Computed values

[r²SCAN] K2BaCd2O4 [C2/m] (remark: doubtful): hole mass (harmonic mean over directions) = 2.432 m_e
[rVV10] Cu2Br3Cl [Pm], same cell size and shape as Ag2Br3Cl: mean distance to the nearest neighbour = 2.481 Å, mean distance from the Cu site to its 4 nearest neighbours = 2.491 Å
[r²SCAN] TiRhSn [P63/mmc]: resistivity from phonons at 300 K (in the basal plane) = 41.94 μΩ cm, resistivity from phonons at 300 K (along c) = 12.96 μΩ cm, electron-phonon coupling constant λ = 0.504, electrons' mean free path at 300 K = 4.543 nm
[r²SCAN] Cd2ZrO4 [Pbam]: formation energy = -2.27 eV per atom
[HSE] stannite Cu2ZnSiTe4 [I-42m], uniaxial strain ∥ [110]: -0.75%: theoretical smallest direct gap = 1.160 eV, energy relative to the unstrained cell = 0.335 meV/atom, uniaxial stress, positive in tension = -0.587 GPa; vs observed: unstrained Cu2ZnSiTe4 (tetragonal, I-42m): band gap = 1.47 eV
[GGA-PBEsol] Sr3InO [Pm-3m], under biaxial strain of +1% in the (001) plane: resistivity times mean free path, ρλ (along c) = 19.21 10⁻¹⁶ Ω m², energy relative to the unstrained cell = 0.457 meV/atom, mean in-plane stress, positive in tension = 0.326 GPa
[MS1] InGa2AlN2P2 [Pm]: energy of mixing from Ga3AlN2P2 and In3AlN2P2 in the Amm2 structure = 15.31 meV/atom
[PET-OMat-S+D3(BJ) (machine-learned potential)] ZrMoWO8 [P3m1] (remark: doubtful: the cell and its end members may not have kept one structure): energy of mixing from ZrMo2O8 and ZrW2O8 in the P-3m1 structure = 0.760 meV/atom
[WC] V5Al [Cmmm]: density of states within about 0.2 eV of the Fermi level = 1.009 states/eV per atom
[GGA-PBEsol] Cs2PtF2Br2 [Pmm2]: bulk modulus = 13 GPa
[HSE] Rb2AgRhH6 [P-3m1], under biaxial strain of -3% in the (0001) plane: theoretical smallest direct gap = 3.416 eV
[r2SCAN+D3(BJ)-ATM] Mg4SnGeO8 [P3m1] (remark: without LO-TO splitting): highest zone-center phonon = 788 cm⁻¹
[rVV10] Cd2SnPbGe2P2As2 [P1], +1.6% biaxial (100) strain at constant perpendicular cell length: density of states within about 0.2 eV of the Fermi level = 0.134 states/eV per atom
[GGA-PBEsol] Mo2AlC [R-3m], same cell size and shape as Ti2AlC: lowest optical phonon at the zone centre (negative if imaginary) = 137.3 cm⁻¹
[LDA (VWN)] MgHgTe2 [P-4m2], under biaxial strain of +0.5% in the (001) plane: theoretical smallest direct gap = 0.434 eV
[r²SCAN] Si2N2O [Cmc21], under biaxial strain of +1.5% in the (001) plane: theoretical smallest direct gap = 5.415 eV
[r²SCAN] orthorhombic tridymite (SiO2) [C2221], uniaxial strain ∥ [001]: -1%: volume = 14.7 Å³ per atom; vs observed: unstrained SiO2 (C2221): volume = 15.08 Å³/atom (diffraction)
[GGA-PBEsol] PtNi4 [I4/m], [110] axis strained by -4.5%, remaining dimensions unchanged: magnetic moment = 0.57 μB per atom
[MS2] Mg2Zn3O5 [I-4m2]: hole mass (harmonic mean over directions) = 0.933 m_e
[PET-MAD-S 1.6+D3(BJ) (machine-learned potential)] monoclinic As2Te3, under biaxial strain of +2% in the (001) plane: lowest optical phonon at the zone centre (negative if imaginary) = 36.03 cm⁻¹
[r²SCAN] NbRhAl2 [P4/mmm]: formation energy = -0.77 eV per atom
[PET-OMat-S (machine-learned potential)] Al2In2AsSb3 [C2]: shear modulus (Hill average) = 24.36 GPa, Young's modulus (Hill average) = 62.00 GPa, highest zone-centre vibration of the computed cell = 312.4 cm⁻¹, energy of mixing from In4AsSb3 and Al4AsSb3 in the I-42m structure = 4.276 meV/atom, Poisson's ratio (Hill average) = 0.273, Vickers hardness (empirical estimate) = 3.678 GPa
[GGA-PBEsol] KLi2SeCl [I4mm]: static dielectric constant = 8.8
[rSCAN] Mo2In3Sb [Fmm2]: density of states within about 0.2 eV of the Fermi level = 0.407 states/eV per atom
[GGA-PBEsol] TaW2Ti [Pm]: formation energy = -0.04 eV per atom
[WC] Zr3Sc3Ru2Pd4 [I4/mmm]: theoretical band gap = 0.00 eV
[DFT-LDA] NbTaCo [Imma], on the lattice of NbTaV: density of states within about 0.2 eV of the Fermi level = 1.510 states/eV per atom, largest spin moment on one atom = 0.000 μB
[r²SCAN] HfNi6Sb [P4/mmm]: resistivity from phonons at 300 K (in the basal plane) = 24.90 μΩ cm, resistivity from phonons at 300 K (along c) = 48.26 μΩ cm, electron-phonon coupling constant λ = 0.179, electrons' mean free path at 300 K = 8.822 nm
[SevenNet-0 (machine-learned potential)] Ba2ZnF6 [P-3m1]: volume = 15.3 Å³ per atom
[HSE] ZnPtAs [F-43m] (remark: without LO-TO splitting): highest zone-center phonon = 162 cm⁻¹
[r²SCAN] LiTaNb2O8 [Cm] (remark: doubtful): hole mass (harmonic mean over directions) = 3.788 m_e
[HSE] Mg6Hf2ZrIn3 [C2/m], at 4 GPa: theoretical band gap = 0.00 eV